{"compound": "monoclinic InCrCl3", "space_group": "C2/c", "method": "r2SCAN+U", "atomic volume [Å³/atom]": 25}
{"compound": "W2MnB2", "space_group": "Immm", "method": "r2SCAN meta-GGA", "atomic volume [Å³/atom]": 11, "experiment": "W2MnB2 (P4/mbm): volume = 10.58 Å³/atom (diffraction)"}
{"compound": "monoclinic Na3AlTi2O6", "space_group": "C2/m", "method": "r2SCAN meta-GGA", "atomic volume [Å³/atom]": 10}
{"compound": "brownmillerite Ca2MnFeO5", "method": "r2SCAN+U+rVV10", "atomic volume [Å³/atom]": 12}
{"compound": "zinc-blende ZnS", "space_group": "F-43m", "method": "r2SCAN meta-GGA", "atomic volume [Å³/atom]": 20, "experiment": "volume = 19.78 Å³/atom (diffraction)"}
{"compound": "Li6MoAs3", "space_group": "C2/m", "method": "r2SCAN meta-GGA", "atomic volume [Å³/atom]": 17}
{"compound": "monoclinic Y3RuI3", "space_group": "P21/m", "method": "r2SCAN+rVV10", "atomic volume [Å³/atom]": 32}
{"compound": "monoclinic Cr3F7", "space_group": "C2/m", "method": "r2SCAN+U", "atomic volume [Å³/atom]": 13}
{"compound": "orthorhombic CuCrO(AsO4)", "space_group": "Pnma", "method": "r2SCAN meta-GGA", "atomic volume [Å³/atom]": 11}
{"compound": "trigonal YAl2Si2", "space_group": "P-3m1", "method": "r2SCAN meta-GGA", "atomic volume [Å³/atom]": 20, "experiment": "volume = 20.06 Å³/atom (diffraction)"}
{"compound": "tetragonal KMnO2", "space_group": "I-42d", "method": "DFT (PBE)", "atomic volume [Å³/atom]": 16}
{"compound": "cubic Li3Bi", "space_group": "Fm-3m", "method": "HSE06 hybrid DFT", "atomic volume [Å³/atom]": 19}
{"compound": "triclinic C3H3S2I", "space_group": "P-1", "method": "r2SCAN+D4", "atomic volume [Å³/atom]": 18}
{"compound": "monoclinic NaB3CN2", "space_group": "Pm", "system": "spin polarization neglected", "method": "r2SCAN meta-GGA", "atomic volume [Å³/atom]": 11}
{"compound": "tetragonal Pd2PtCu", "space_group": "P4/mmm", "method": "r2SCAN meta-GGA", "atomic volume [Å³/atom]": 14}
{"compound": "cubic Cs2TlCuF6", "space_group": "Fm-3m", "method": "HSE06+D3", "atomic volume [Å³/atom]": 18}
{"compound": "rhombohedral NaPt2S3", "space_group": "R-3m", "method": "r2SCAN+rVV10", "atomic volume [Å³/atom]": 20}
{"compound": "hexagonal Sc4Zr3As3", "space_group": "P63mc", "method": "DFT (PBE)", "atomic volume [Å³/atom]": 21}
{"compound": "tetragonal HfTa2Os4IrB2", "space_group": "P4/mbm", "method": "DFT (PBE)", "atomic volume [Å³/atom]": 14}
{"compound": "hexagonal LaCu3Si2", "space_group": "P6/mmm", "method": "DFT (PBE)", "atomic volume [Å³/atom]": 16}
{"compound": "Ca2TiSiO6", "space_group": "Fm-3m", "method": "r2SCAN+U", "atomic volume [Å³/atom]": 10, "experiment": "volume = 10.17 Å³/atom (diffraction)"}
{"compound": "tetragonal lithium hydroxide", "space_group": "P4/nmm", "method": "HSE06 hybrid DFT", "atomic volume [Å³/atom]": 9, "experiment": "volume = 9.08 Å³/atom (diffraction)"}
{"compound": "trigonal NdSb4Te4", "space_group": "P-3m1", "method": "r2SCAN+rVV10", "atomic volume [Å³/atom]": 33}
{"compound": "cubic ZnMnCr4S8", "space_group": "F-43m", "method": "r2SCAN meta-GGA", "atomic volume [Å³/atom]": 18}
{"compound": "monoclinic chromium(II) chloride", "space_group": "P21/m", "method": "r2SCAN+U+rVV10", "atomic volume [Å³/atom]": 23, "experiment": "CrCl2 (Pnnm): volume = 23.00 Å³/atom (diffraction)"}
{"compound": "BaEuSi4", "space_group": "I-4m2", "method": "r2SCAN meta-GGA", "atomic volume [Å³/atom]": 23}
{"compound": "SrCu2O2", "space_group": "I-42d", "method": "r2SCAN meta-GGA", "atomic volume [Å³/atom]": 17}
{"compound": "rhombohedral yttrium orthoferrite", "space_group": "R3c", "method": "r2SCAN meta-GGA", "atomic volume [Å³/atom]": 12, "experiment": "YFeO3 (Pnma): volume = 11.19 Å³/atom (diffraction)"}
{"compound": "orthorhombic Li2Ag2SiSe4", "space_group": "Pban", "method": "r2SCAN meta-GGA", "atomic volume [Å³/atom]": 26}
{"compound": "Al2(HPO4)(H2PO4)(PO4)", "space_group": "P1", "method": "r2SCAN meta-GGA", "atomic volume [Å³/atom]": 13}
{"compound": "monoclinic BeSi(PO4)2", "space_group": "C2", "method": "r2SCAN meta-GGA", "atomic volume [Å³/atom]": 12}
{"compound": "rhombohedral CoBO3", "space_group": "R-3c", "method": "DFT (PBE)", "atomic volume [Å³/atom]": 8}